Calculated properties

Within r2SCAN+U, FeTi6SbO16 (Pmmm) is found to have a volume per atom of 10.6 Å3/atom.
Within r2SCAN+rVV10, PbHg3Ti4O12 (R-3) is found to have a volume per atom of 11.6 Å3/atom.
Within r2SCAN, Ba3Be4Si4B4O21 (P21, #4) is found to have a volume per atom of 10.3 Å3/atom.
Within r2SCAN+rVV10, MgGaSiAs3 (Cc, #9) is found to have a volume per atom of 23.1 Å3/atom.
YMg3Pd4GeSb3 (P-43m) was studied in r2SCAN+rVV10, where its volume per atom equals 20.8 Å3/atom.
SrMg2Sb2 (P-3m1) was studied in r2SCAN, where its volume per atom equals 30.4 Å3/atom. Measurements on it find a volume of 29.96 Å³/atom (diffraction).
Within r2SCAN+rVV10, Na6BP(PO4)2 (Imm2) is found to have a volume per atom of 13.7 Å3/atom.
Li2RuSi3 (P63/mmc, #194) was studied in r2SCAN, where its volume per atom equals 14.2 Å3/atom.